DFT results

Task: estimate the PBEsol result for MgIr2N6 (Cmmm).
Answer: mean atomic volume 11 A^3/atom

Q: What does PET-MAD-S 1.6 (machine-learned potential) give for Ni9BiSb2O3 (P-3m1) (+1.2% shear strain between [0001] and [1-100])?
A: The E(ε) − E(0) is 0.203 meV/atom and the shearing stress is 0.361 GPa.

Q: What does HSE06+D3 give for Br2 H2 Se2 Ti1 Zr1 (R3m, #160) (-1.5% biaxial strain in the (0001) plane)?
A: The theoretical E_g^dir is 2.190 eV, the E(ε) − E(0) is 5.488 meV/atom and the mean in-plane stress σ_∥ (positive = tensile) is -3.195 GPa.

Task: estimate the r2SCAN result for La3 Ni2 Sn7 (Cmmm, #65) (-0.8% uniaxial strain along [010]).
Answer: theoretical band gap 0.0 eV

Q: What does PET-MAD-S 1.6 (machine-learned potential) give for Ba2AgAuIn (Pmmn)?
A: The energy per atom referenced to the Pmmm atomic arrangement is -1.949 meV/atom.

Task: estimate the N12 result for chalcopyrite-type ZnSiP2 (-1.6% biaxial strain in the (110) plane).
Answer: mean atomic volume 18 A^3/atom

Q: What does HSE06 give for NbN (Fm-3m) (on the lattice of HfN)?
A: The Fermi-surface average of v_F is 9.287 10⁵ m/s, the Voigt–Reuss–Hill shear modulus is 106.6 GPa, the Hill-averaged Young's modulus is 275.7 GPa, the elastic stiffness c11 is 446.3 GPa, the elastic stiffness c12 is 110.6 GPa and the elastic stiffness c44 is 77.97 GPa.
In experiments on unstrained NbN (Fm-3m), the shear modulus is 165 GPa (Voigt average of elastic constants measured by neutron scattering), the C11 is 608 GPa (295 K, neutron scattering), the C12 is 134 GPa (295 K, neutron scattering) and the C44 is 117 GPa (295 K, neutron scattering). In experiments on unstrained NbN (cubic, Fm-3m), the Young's modulus is 360 GPa (298 K).

Q: What does PET-OMat-S (machine-learned potential) give for Cs1 K1 Se1 Te1 (P3m1, #156)?
A: The incompressibility is 12 GPa.

Task: estimate the rev-vdW-DF2 result for S6 Ti1 V1 Zr1 (P3m1, #156).
Answer: magnetic moment per atom 0.1 Bohr magnetons per atom

Task: estimate the WC result for In3 O2 Y6 (I4/mmm, #139) (remark: doubtful: it includes the strain energy of another functional's geometry).
Answer: ΔH_f -1.4 eV/atom

Q: What does Stillinger-Weber (force field) give for Cd2 Hg2 S1 Te3 (P3m1, #156)?
A: The Voigt–Reuss–Hill shear modulus is 19.05 GPa, the Hill-averaged Young's modulus is 50.39 GPa, the elastic stiffness c11 is 75.13 GPa, the elastic stiffness c12 is 36.60 GPa, the elastic stiffness c13 is 31.34 GPa and the elastic stiffness c33 is 77.01 GPa.

Q: What does LDA give for Mn1 Ni5 Pt2 (Cmmm, #65) (remark: doubtful: it includes the strain energy of another functional's geometry)?
A: The ΔH_f is 0.0 eV/atom.

Task: estimate the HLE17 result for Ga1 O6 Y3 (Cmc2_1, #36).
Answer: median ħω of optical transitions 9.519 eV

Task: estimate the ωB97X result for SrTa4O11 (P6322) (at 12 GPa).
Answer: theoretical E_g^dir 10.61 eV

Q: What does TPSS give for Cd2 Mn2 S1 Se3 (P1, #1) (+1.2% uniaxial strain along [001])?
A: The magnetic moment per atom is 0.0 Bohr magnetons per atom.

Q: What does LDA give for Al4 Ga4 S4 Se1 Te3 (P3m1, #156) (remark: doubtful)?
A: The CBM effective mass is 0.21 m0.